Calculations on NaFeAsO4 (#62) with GGA-PBE (remark: not the ground state) yield a density of 4.061 g/cm³, a mean distance to the nearest neighbour of 1.857 Å, a lattice constant a of 10.78 Å, a lattice constant b of 6.341 Å, a lattice constant c of 5.208 Å and a mean distance from the Fe site to its 6 nearest neighbours of 2.213 Å. With PBE+D3(BJ), we obtain for W3MoS6Se2 (#44) ((010) biaxial strain, ε = -1%) a volume of 18 Å³ per atom. With GGA-PBEsol, we obtain for Pt6AgIn (#123) a volume of 16 Å³ per atom. Calculations on InGaAsP (#8) ((010) biaxial strain, ε = -3%) with GGA-PBEsol yield a longest distance from Ga to its first shell of neighbours of 2.486 Å and a strain normal to the (010) plane of 2.257 %. With GGA-PBE, we obtain for hcp Ru (under an applied pressure of 6 GPa) a density of states within about 0.2 eV of the Fermi level of 0.787 states/eV per atom and a mean Fermi velocity of 6.869 10⁵ m/s. Calculations on Ca2ZnO2Cl2 (#139) with GGA-PBEsol yield a hole mass (harmonic mean over directions) of 0.701 m_e. Calculations on AgCuS2 (P21/c) (-0.75% biaxial strain in the (001) plane) with PBE+D3(BJ) yield a density of states within about 0.2 eV of the Fermi level of 0.393 states/eV per atom. Measurements on HfO2 (P21/c) find a volume of 11.53 Å³/atom (diffraction). Calculations on baddeleyite-type HfO2 with revPBE yield a volume of 12 Å³ per atom.